DFT results

When La7YO12 (space group Pm) (+0.8% biaxial strain in the (001) plane) is calculated with HSE06, the lattice constant a is 6.298 Å, the lattice constant b is 3.583 Å, the lattice constant c is 13.81 Å, the density is 6.678 g/cm³, the mean distance to the nearest neighbour is 2.385 Å and the shortest distance from La to its first shell of neighbours is 2.336 Å.

We ran PBEsol on Fe10Ga5Sn (space group Immm) and found that its lattice constant a is 7.226 Å, its lattice constant b is 7.337 Å, its lattice constant c is 7.526 Å, its density is 8.538 g/cm³ and its mean distance to the nearest neighbour is 2.514 Å.

When Pd (palladium) is calculated with PBEsol, the lattice constant a is 3.873 Å, the density is 12.16 g/cm³ and the mean distance to the nearest neighbour is 2.739 Å. Experiment gives it a = 3.881 Å (cubic, 300 K) and a density of 11.97 g/cm³ (fcc, 293 K).

We ran r2SCAN+D3(BJ) on C3H3IO2 (space group Cmce, orthorhombic) (P = 0.5 GPa) and found that its lattice constant a is 6.105 Å, its lattice constant b is 5.528 Å, its lattice constant c is 27.27 Å, its density is 2.857 g/cm³, its mean distance to the nearest neighbour is 1.211 Å and its shortest distance from H to its first shell of neighbours is 1.011 Å. As measured, C3H3IO2 (Cmce) has a = 6.484, b = 5.637, c = 27.519 Å (213 K, diffraction, on the paper's own axes).